B2 LuAu
functional: PBE
atomic volume: 22.1 A^3/atom
observed: volume 21.35 Å³/atom (diffraction)